First-principles data

1. rhombohedral ScGaZnO4 [R3m]: r2SCAN ε(0) 14.5
2. beta-cristobalite aluminum phosphate [F-43m]: r2SCAN volume 17.4 Å³/atom; vs observed: AlPO4 (P3121): volume = 12.86 Å³/atom (diffraction)
3. Ge [P43212], +3% biaxial strain in the (001) plane, other dimensions held: N12-SX calculated direct band gap 0.640 eV
4. tetragonal Cu3In3SiSe8 [P-4]: PBEsol volume 24.1 Å³/atom